Computed values

Calculations on ordered In0.5Al0.5N [P3m1] (+3% uniaxial strain along [0001], other dimensions held) with GW (G0W0 from PBE) yield a calculated smallest direct gap of 1.044 eV. Experiment gives In0.5Al0.5N (alloy, wurtzite, P63mc) an optical gap of 2.56 eV (film, sputtered on sapphire, degenerate n-type 10^20-10^21 cm-3, Burstein-Moss shifted).

Calculations on Ga2AlP3 [P3m1] with PBE+D4 yield a volume of 20.1 Å³/atom.

With r²SCAN, we obtain for LaScO3 [P3m1] (at 3 GPa) a volume of 13.6 Å³/atom. Experiment gives LaScO3 (Pnma) at ambient pressure a volume of 13.31 Å³/atom (diffraction).

With r²SCAN, we obtain for ordered Sr0.5Ca0.5SnO3 [P4/mmm] (remark: doubtful) a hole mass (harmonic mean over directions) of 1.043 m_e.

Calculations on CoN [F-43m] with GGA-PBEsol yield a bulk modulus of 279 GPa.

With GGA-PBE, we obtain for ordered Ge0.5Si2.5N4 [I-4] (+2% biaxial strain in the (110) plane) an electron effective mass of 0.57 m_e.

Calculations on K4SnTe4 [P-43m] with SevenNet-0 (machine-learned potential) yield a bulk modulus of 9 GPa.

Calculations on Sc2ZnPb [P4/mmm] (+4.5% uniaxial strain along [100], other dimensions held) with GGA-PBEsol yield a lowest optical phonon at the zone centre (negative if imaginary) of 79.17 cm⁻¹.